DFT-PBEsol predicts that LaFeAl2O6 (lanthanum iron aluminum oxide) in I-42m, tetragonal (remark: not the ground state; without LO-TO splitting) has a highest zone-center phonon frequency of 770 cm-1.
SevenNet-0 (machine-learned potential) gives ZrGe2SiO8 in P3, trigonal a volume of 20.2 Å³/atom.
DFT (LDA) predicts that BP in P63/mmc, hexagonal (+0.5% uniaxial strain along [1-100]) has a volume of 15.5 Å³/atom. Experimentally, unstrained BP (F-43m) has a volume of 11.77 Å³/atom (diffraction).
DFT (LDA) gives WMoN2 in Pmm2 a volume of 9.9 Å³/atom.
DFT (LDA) gives YScIn2N4 in Cm (-1% biaxial strain in the (100) plane) a volume of 12.2 Å³/atom.
DFT-r2SCAN gives ZrSi3O8 in Fmm2, orthorhombic (+3% biaxial strain in the (100) plane, other dimensions held) a computed smallest direct gap of 5.169 eV.
PET-OMat-S (machine-learned potential) predicts that Co3Cu3Sb2 in P4mm has a lowest optical phonon at the zone centre (negative if imaginary) of 85.89 cm⁻¹.
SevenNet-l3i5 (machine-learned potential) gives As2GaAlN4 in P3m1, trigonal (remark: doubtful: it relaxed to a cell whose proportions differ from the given one's by over 8%; without LO-TO splitting) a highest zone-center phonon frequency of 759 cm-1.